DFT results

## AlCuIr in Fmmm
MACE-MPA-0 (machine-learned potential) results
enthalpy of formation: -0.11 eV per atom

## ordered PbSr₀.₅Ca₀.₅Ti₂O₆ in I4/mmm
LDA results
computed band gap E_g: 1.92 eV

## Sb₆AlP₄As₃ in R3m
LAK results
density of electronic states g(E) within roughly 0.4 eV on either side of the Fermi level: 0.149 states/eV per atom

## Mg₂GeO₄ (magnesium orthogermanate) in P3̄m1
PBEsol results
V/N: 11.0 Å^3/atom
experiment: Mg2GeO4 (Fd-3m): volume 10.01 Å³/atom (diffraction)

## AgLiCl₂ in Pmn2₁
PET-MAD-S 1.6+D3(BJ) (machine-learned potential) results
remark: without LO-TO splitting
top zone-centre optical mode: 374 cm^-1

## In3Se2S in Cm
PBE+D3(BJ) results
enthalpy of formation: -0.51 eV per atom

## Al₃As₂Sb in P3m1, uniaxial [0001] strain of -0.75%
PBEsol results
V/N: 24.9 Å^3/atom

## Al₃AsSb₂ in P3m1, (101̄0) biaxial strain, ε = -2%
PBEsol results
hole conductivity effective mass (directional harmonic mean): 0.188 m_0
E_strain: 8.056 meV per atom
mean biaxial stress (tension positive): -2.385 GPa